Calculated properties

Mg2Mo3O8 [P63mc], Sr substituting for Mg (4-fold site), 1 in 4 | DD-RSH-CAM+SOC (remark: doubtful: this method may have relaxed the cell to another structure than the given one) | calculated largest E_g near the Fermi energy 2.065 eV | calculated HOMO-LUMO gap 2.065 eV
tetragonal SrTiO3 [I4/mcm], Mn substituting for Ti, 1 in 8 | DFT-PBEsol | calculated largest E_g near the Fermi energy 1.478 eV | calculated HOMO-LUMO gap 1.478 eV [lab value: undoped SrTiO3 (perovskite, I4/mcm): band gap 3.22 eV (single crystal, 8 K, photoluminescence)]